* zircon-type thulium vanadate, +2% [110] uniaxial strain: GGA-PBE largest spin moment on one atom 1.852 μB, energy relative to the unstrained cell 1.049 meV/atom, uniaxial stress, positive in tension 1.354 GPa
* monoclinic FeZnAsCl (space group #8), +2.4% (001) biaxial strain, out-of-plane dimension fixed: DFT-LDA largest spin moment on one atom 3.243 μB
* tetragonal Eu2Au2In (space group #127): PBE+U largest spin moment on one atom 6.750 μB
* ilmenite NiTiO3 (space group R-3), -1.2% uniaxial strain along [1-100]: PBE+U largest spin moment on one atom 1.742 μB; vs observed: unstrained NiTiO3 (R-3): ordered moment = 2.3 μB (for Ni, neutron diffraction)
* tetragonal CsK2CoF5 (space group #127): PBE+U largest spin moment on one atom 2.730 μB
* rhombohedral MnCdTe2 (space group #160), FM spin arrangement: GGA-PBEsol largest spin moment on one atom 4.260 μB
* triclinic V3CoAg3O8 (space group #2): PBE+U largest spin moment on one atom 2.690 μB
* rhombohedral AuCrO2 (space group #166): PBE0 (remark: not the ground state) largest spin moment on one atom 2.905 μB
* tetragonal K6Co2O5 (space group #136): r²SCAN largest spin moment on one atom 2.460 μB
* monoclinic CuSe2O5 (copper diselenite) (space group #15), under biaxial strain of -0.75% in the (010) plane: r²SCAN+D3(BJ) (remark: not the ground state) largest spin moment on one atom 0.648 μB, energy relative to the unstrained cell 0.407 meV/atom, mean in-plane stress, positive in tension -0.393 GPa; vs observed: CuSe2O5 (C2/c): ordered moment = 0.52 μB (for Cu, at 6 K, by neutron diffraction, on a single crystal)
* rhombohedral Cd4MnSe5 (space group #160): GGA-PBEsol largest spin moment on one atom 4.288 μB
* orthorhombic yttrium chromite: r²SCAN (remark: not the ground state) largest spin moment on one atom 2.414 μB; vs observed: ordered moment = 3 μB (orthorhombic perovskite, for Cr, neutron diffraction)
* tetragonal Na2NiCl4 (space group #141), magnetic moments reversed on every other (001) plane: HSE largest spin moment on one atom 1.603 μB
* VCuCl2F (space group C2/m), at 1.5 GPa: r²SCAN largest spin moment on one atom 2.596 μB
* orthorhombic CuF2 (cupric fluoride) (space group #61), +0.5% [100] uniaxial strain: r²SCAN+rVV10 largest spin moment on one atom 0.743 μB, energy relative to the unstrained cell 0.072 meV/atom, uniaxial stress, positive in tension 0.427 GPa; vs observed: CuF2 (P21/c): ordered moment = 0.75 μB (for Cu, at 1.9 K, by neutron diffraction, on a powder)
* tetragonal EuSnO2Cl2 (space group #99): GGA-PBE largest spin moment on one atom 6.594 μB